ZnSiO3 [Ibam], started as C2/c by LDA → volume 13.6 Å³/atom [lab value: ZnSiO3 (C2/c): volume 11.05 Å³/atom (diffraction)]
Ga3AlN4 [#8] by PET-MAD-S 1.6 (machine-learned potential) → volume 11.1 Å³/atom
TiSn3S7Te [#160] by PET-MAD-S 1.6 (machine-learned potential) → volume 24.1 Å³/atom
NbMoSSe3 [#156] by PBE+D3(BJ) → volume 19.7 Å³/atom